HSE06@PBE predicts that aluminium antimonide has a theoretical E_gap of 1.79 eV. Measurements on it find a band gap of 1.6 eV.
GGA-PBE gives a neutral S vacancy in Hf₃As₂S₃ (space group P-62m, hexagonal) (24-atom cell) (remark: doubtful: the average over energy may be far from the value at the Fermi level itself, and can even change the other way) a DOS near E_F (about ±0.4 eV) of 0.227 states/eV per atom.
GGA-PBE gives a (100)-oriented LiC surface (space group Immm, orthorhombic) (7.3 Å film) an electron affinity of 2.59 eV.
DFT-LDA predicts that otavite (CdCO3) (space group R-3c) has a V/N of 11.1 Å³/atom. Measurements on CdCO3 (R-3c) find a volume of 11.39 Å³/atom (diffraction).